{"formula": "TiNbRu2", "sg": "Fm-3m", "xc": "DFT (PBEsol)", "volume [Å³/atom]": 14.8}
{"formula": "Rb4Cd2CS2", "sg": "P4/mmm", "xc": "DFT (r2SCAN)", "volume [Å³/atom]": 30.0}
{"formula": "Na3AsSe3", "sg": "R3c", "xc": "DFT (PBEsol)", "volume [Å³/atom]": 24.4}
{"formula": "Pt5ZnAs", "sg": "P4/mmm", "xc": "DFT (PBE)", "volume [Å³/atom]": 16.1}
{"formula": "ordered BaZr0.5Ti0.5O3", "sg": "P4/mmm", "case": "-1% (110) biaxial strain", "xc": "rigid-ion Morse (force field)", "volume [Å³/atom]": 13.6}
{"formula": "YRh2Ge2", "sg": "I4/mmm", "xc": "MACE-MPA-0 (machine-learned potential)", "volume [Å³/atom]": 17.8, "experimental value": "volume = 17.18 Å³/atom (diffraction)"}
{"formula": "WSnTe4", "sg": "P3m1", "xc": "rVV10", "volume [Å³/atom]": 30.3}
{"formula": "rock-salt titanium mononitride", "sg": "Fm-3m", "case": "uniaxially strained by -3% along [001]", "xc": "DFT (PBEsol)", "volume [Å³/atom]": 9.1, "experimental value": "unstrained TiN (Fm-3m): volume = 9.49 Å³/atom (diffraction)"}
{"formula": "Sr2TiIrS6", "sg": "I4/m", "case": "under 1.5 GPa", "xc": "PET-OMat-S (machine-learned potential)", "volume [Å³/atom]": 20.6}
{"formula": "iron diantimonide (FeSb2)", "sg": "I4/mcm", "xc": "PET-OMat-S (machine-learned potential)", "remark": "not the ground state", "volume [Å³/atom]": 20.0, "experimental value": "FeSb2 (Pnnm): volume = 20.32 Å³/atom (diffraction)"}
{"formula": "AgCuAl3", "sg": "Cm", "xc": "DFT (LDA)", "volume [Å³/atom]": 14.8}
{"formula": "Cd2Zn3SeTe4", "sg": "R3m", "case": "at 0.5 GPa", "xc": "PET-MAD-S 1.6+D3(BJ) (machine-learned potential)", "volume [Å³/atom]": 29.0}
{"formula": "ZnSnO3", "sg": "R3m", "case": "+2.4% biaxial strain in the (0001) plane", "xc": "rev-vdW-DF2", "volume [Å³/atom]": 12.3}
{"formula": "ordered W0.5Mo0.5N", "sg": "Pmc21", "case": "+1.5% (100) biaxial strain", "xc": "DFT (PBEsol)", "volume [Å³/atom]": 10.1}
{"formula": "ordered Sn0.25Ge0.75O2", "sg": "Immm", "case": "uniaxially strained by -2.4% along [010]", "xc": "PET-OMAD-S (machine-learned potential)", "volume [Å³/atom]": 9.9}
{"formula": "Cd2HgS3", "sg": "I-4m2", "xc": "DFT (PBEsol)", "volume [Å³/atom]": 24.9}
{"formula": "AgLiClBr", "sg": "P3m1", "xc": "DFT (PBE)", "volume [Å³/atom]": 26.4}
{"formula": "InGa2P3", "sg": "I-4m2", "case": "+0.75% biaxial strain in the (110) plane", "xc": "GFN1-xTB (tight binding)", "volume [Å³/atom]": 23.6}
{"formula": "ScCrInC", "sg": "P-6m2", "xc": "PET-OMat-S (machine-learned potential)", "volume [Å³/atom]": 15.3}
{"formula": "ordered Ga0.8Al0.2P", "sg": "Imm2", "xc": "PET-OMat-S (machine-learned potential)", "volume [Å³/atom]": 20.9}
{"formula": "KRbCr2O3", "sg": "R-3m", "case": "under 3 GPa", "xc": "DFT (PBE)", "volume [Å³/atom]": 21.2}
{"formula": "WTiS2Te2", "sg": "P3m1", "xc": "rVV10", "volume [Å³/atom]": 23.0}
{"formula": "Cd3SnTe4", "sg": "P4/mmm", "xc": "PET-OMAD-S (machine-learned potential)", "volume [Å³/atom]": 27.9}
{"formula": "AlAg", "sg": "Pm-3m", "xc": "DFT (PBEsol)", "volume [Å³/atom]": 16.2, "experimental value": "AlAg (R-3m): volume = 17.18 Å³/atom (diffraction)"}